First-principles data

Crystal	Symmetry	Case	Method	Remark	Result	experiment
YCu4Zn2	I4/mmm	(100) slab, 15.9 Å thick layer	vdW-DF-cx	-	electronic DOS in a window of about ±0.2 eV centered on the Fermi energy 0.406 states/eV per atom	-
Y4AgIn	P4/mmm	-	r2SCAN	-	mean atomic volume 28 Å3/atom	-
Ti3Pd5	P4/mmm	-	LDA	-	electronic DOS in a window of about ±0.4 eV centered on the Fermi energy 0.759 states/eV per atom	-
caesium lead iodide (CsPbI3)	Cmcm	(110) slab, 9.0 Å thick layer	HSE12s	-	computed energy band gap 3.2 eV	-
Y4RuCu3	P4/mmm	(110) slab, 9.6 Å thick layer	LDA	-	electronic DOS in a window of about ±0.2 eV centered on the Fermi energy 0.870 states/eV per atom	-
zinc telluride (ZnTe)	P42/mnm	(100) slab, 14.8 Å thick layer	r2SCAN	-	E_vac − E_CBM 3.4 eV	ZnTe (F-43m): electron affinity = 3.53 eV
Ag2GeS3	Imm2	(100) slab, 7.6 Å thick layer	r2SCAN	-	E_vac − E_CBM 4.4 eV	-
Na2TaVSe4	P-6m2	-	HISS	doubtful: the gap is so narrow that the bands may be crossed or inverted	computed energy band gap 0.1 eV	-
La5Ru2Sn	Fmmm	neutral antisite Ru on the La sublattice (RuLa) (site 3 of 3), simulation box of 32 atoms	HSE06	-	electronic DOS in a window of about ±0.4 eV centered on the Fermi energy 0.645 states/eV per atom	-
Zn2CrAl3O8	R-3m	neutral antisite Cr on the Zn sublattice (CrZn), simulation box of 28 atoms	LDA+U	-	total spin magnetic moment of the cell 10 Bohr magnetons; maximum local spin moment 3.748 Bohr magnetons	-
MgPbS2	C2/m	(100) slab, 5.6 Å thick layer	r2SCAN+rVV10	doubtful: it includes the strain energy of another functional's geometry	surface energy γ 0.3 J/m^2	-
Ga4Al2AsSb5	C2	(100) slab, 6.4 Å thick layer	PBEsol	-	surface energy γ 0.6 J/m^2	-
Ta2TiW3Mo10	Pmmm	-	r2SCAN	-	ρ 12.53 g/cm^3; average nearest-neighbour interatomic distance 2.736 Å; lattice parameter a 6.337 Å; b 6.338 Å; c lattice constant 6.338 Å; average distance from W to its 8 nearest neighbors 2.739 Å	-
Ag2ZnSiO4	Pc	Ag-site Ru (RuAg) (site 2 of 2), 25% Ru-doped	MGGAC	-	total spin magnetic moment of the cell 3 Bohr magnetons; maximum local spin moment 2.758 Bohr magnetons	-
Ni8Sb	I4/mmm	(100) slab, 11.3 Å thick layer	HSE12s	-	electronic DOS in a window of about ±0.2 eV centered on the Fermi energy 0.201 states/eV per atom; spin polarisation in the vicinity of the Fermi level -6.11 %; maximum local spin moment 0.968 Bohr magnetons	-
PtCu5Zn6	Immm	(001) surface, 11.5 Å film	HSE06	-	computed energy band gap 0.0 eV	-